First-principles data

DFT-r2SCAN gives Cd replacing Ga in Ba$_5$Ga$_2$Al$_3$Sn in P-6m2 (25% Cd-doped) a lattice constant a of 6.070 Å, a length of lattice vector c of 11.12 Å, an average distance from the dopant site to its 3 nearest neighbors of 2.785 Å and a per-atom volume change ΔV/V$_0$ of 1.998 %.

DFT-r2SCAN gives KAuTe in P6$_3$/mmc a lattice constant a of 4.714 Å and a length of lattice vector c of 9.785 Å. In experiments on it, a = 4.646, c = 9.744 Å (diffraction).

DFT-r2SCAN gives AlB2N2P in I-4m2 a lattice constant a of 2.981 Å and a length of lattice vector c of 12.64 Å.

DFT-r2SCAN predicts that I replacing Se in La$_4$PtSeS$_2$ in P2/m (1-in-4 replacement) has a lattice constant a of 7.438 Å, a lattice parameter b of 4.182 Å, a length of lattice vector c of 7.496 Å, an average distance from the dopant site to its 6 nearest neighbors of 3.191 Å and a per-atom volume change ΔV/V$_0$ of 1.153 %.